Calculated properties

[DFT-PBEsol] In3AlP2As2 in Cm: volume = 25 Å³/atom
[DFT-PBEsol] monoclinic tantalum niobium oxide (TaNbO₅) in Pm, #6, biaxial ε_∥ = -0.8%, (001) plane (remark: doubtful): hole mass (harmonic mean over directions) = 2.099 m_e
[DFT-PBEsol] C11b CuZr₂: density of states within about 0.2 eV of the Fermi level = 0.592 states/eV per atom, mean Fermi velocity = 4.159 10⁵ m/s
[MACE-MPA-0+D3(BJ) (machine-learned potential)] orthorhombic LiH₂OCl in Cmcm, #63: volume = 11 Å³/atom; vs lab value: volume 11.26 Å³/atom (173 K, diffraction)
[DFT-PBE] HfPtP2Cl2 in P2/m: density of states within about 0.2 eV of the Fermi level = 0.297 states/eV per atom
[DFT-PBE] monoclinic Sc₂Ta₂Al₃GaSi₄ in C2, #5, biaxial ε_∥ = -3%, (001) plane: volume = 16 Å³/atom
[PBE+D3(BJ)] trigonal zirconium platinum selenide (ZrPtSe₄) in P3̄m1, #164, uniaxial strain ∥ [112̄0]: -3%: lattice constant a = 3.725 Å, lattice constant c = 11.16 Å, density = 7.605 g/cm³, mean distance to the nearest neighbour = 2.589 Å, shortest distance from Pt to its first shell of neighbours = 2.502 Å, longest distance from Pt to its first shell of neighbours = 2.517 Å
[MACE-MPA-0 (machine-learned potential)] LaTlSSe in R3m: formation energy = -1.5 eV/atom